DFT results

| crystal | space group | case | lab value | theory | remark | result |
|---|---|---|---|---|---|---|
| monoclinic ScLuTa2O8 (scandium lutetium tantalum oxide) | P2 | - | - | DFT-PBEsol | - | harmonic average of the effective mass of holes over crystal directions 2.211 m0 |
| AuAgHg2 | Pmm2 | -2.25% biaxial strain in the (001) plane, other dimensions held | - | vdW-DF-cx | - | electronic DOS g(EF) 0.316 states/eV per atom |
| rhombohedral MgCdSn2O6 (magnesium cadmium tin oxide) | R3 | - | - | SevenNet-0+D3(BJ) (machine-learned potential) | - | formation energy from the elements -1.89 eV per atom |
| orthorhombic Mn-Pd-Co-Pt compound MnPdCoPt5 | Pmm2 | constrained to the MnPdCoNi5 lattice | - | DFT-PBEsol | - | magnetic moment 0.45 μ_B/atom |
| monoclinic Al2TeSe | Cm | - | - | DFT (LDA) | - | harmonic average of the effective mass of holes over crystal directions 0.366 m0 |
| SnS (tin sulfide) | - | nanosheet | - | DFT-PBEsol | - | harmonic average of the effective mass of holes over crystal directions 0.147 m0 |
| HfSi2 | Fddd | - | HfSi2 (Cmcm): volume 16.23 Å³/atom (diffraction) | CHGNet 0.3.0 (machine-learned potential) | - | average volume per atom 16.5 Å3/atom |
| hexagonal ZrSiC2 | P6_3mc | - | - | optB88-vdW | - | average volume per atom 13.4 Å3/atom |
| trigonal Al4Se3S | P3m1 | - | - | mBJ | - | harmonic average of the effective mass of holes over crystal directions 0.719 m0 |
| VSe2 (vanadium selenide) | - | nanosheet, +1% equibiaxial in-plane strain | - | DFT-PBEsol | - | largest atomic spin magnetic moment 0.927 μ_B; strain energy 1.885 meV atom⁻¹; mean normal membrane stress (tension positive) 1.131 N/m |
| Fe5Co4Ni | P4/mmm | -1% biaxial strain in the (001) plane | - | DFT-PBEsol | - | lattice strain Δd/d0 of the (001) planes 1.611 % |
| orthorhombic GdRuGeSi | Immm | - | - | PBE+U | - | magnetic moment 0.01 μ_B/atom |
| ZrP2S6 | Fdd2 | -1.2% biaxial strain in the (100) plane | - | DFT-PBE | - | harmonic average of the effective mass of holes over crystal directions 1.532 m0 |
| BiNbS2Se2 | - | sheet, +3% biaxial strain in its plane | - | HSE06@PBE | doubtful | ionization potential (IP) 5.88 eV |
| hexagonal Ca3Ag3PAs2 | P-6 | +2.4% isotropic strain within the (0001) plane | - | MACE-MPA-0 (machine-learned potential) | - | average volume per atom 22.1 Å3/atom |
| CaCo2O4 | Cmcm | - | - | DFT-PBE | doubtful: the gap is so narrow that the bands may be crossed or inverted | calculated direct gap Eg,dir 0.235 eV |
| trigonal LiZnFeF6 (lithium zinc iron fluoride) | P-31c | - | - | PBE+U | - | magnetic moment 0.00 μ_B/atom |
| NaZnAs | P4/nmm | on the lattice of NaZnSb | - | DFT-PBEsol | without LO-TO splitting | top zone-centre optical mode 198 cm^-1 |
| tetragonal GeSb2S2Te2 | I-4m2 | - | - | PET-OMat-S (machine-learned potential) | - | average volume per atom 27.1 Å3/atom |
| tetragonal Pd-Au-Ag compound PdAuAg6 | P4/mmm | -2.4% isotropic strain within the (001) plane | - | DFT (LDA) | - | electronic DOS in a window of about ±0.2 eV centered on the Fermi energy 0.214 states/eV per atom |
| rhombohedral Zr-Ti-Hg compound Zr3Ti3Hg2 | R32 | - | - | DFT (LDA) | - | average volume per atom 18.5 Å3/atom |
| orthorhombic Sn2ZrTiO6 (tin zirconium titanium oxide) | Pmm2 | constrained to the Pb2ZrTiO6 lattice | - | DFT (r2SCAN) | - | calculated direct gap Eg,dir 1.842 eV |
| trigonal MoCrC2 (molybdenum chromium carbide) | P-3m1 | - | - | DFT-PBE | - | electronic DOS in a window of about ±0.2 eV centered on the Fermi energy 0.472 states/eV per atom; average Fermi velocity 2.936 10⁵ m/s |
| cubic ZrO2 | - | - | band gap 5.8 eV (cubic fluorite, indirect) | GW (G0W0 from PBE) | - | calculated band-gap energy 4.65 eV |